zinc-blende CdSe (space group F-43m) (-0.8% uniaxial strain along [001]) was studied in DFT-PBEsol, where its mean electron effective mass equals 0.05 electron masses. As measured, CdSe (F-43m) has an electron mass of 0.119 m_e (film, doped, 10.5 nm, 4.2 K, cyclotron resonance).
O3-RhNaO2 (-1.5% biaxial strain parallel to (0001)) was studied in DFT-PBEsol, where its mean electron effective mass equals 0.79 electron masses.
GaIn2N3 (space group P-3m1, no. 164) (constrained to the Sc2GaN3 lattice) was studied in DFT-r2SCAN, where its mean electron effective mass equals 0.26 electron masses.
B2NP (space group P-4m2, no. 115) (-1.5% biaxial strain parallel to (001), zero out-of-plane strain) was studied in GFN1-xTB (tight binding), where its mean electron effective mass equals 0.94 electron masses.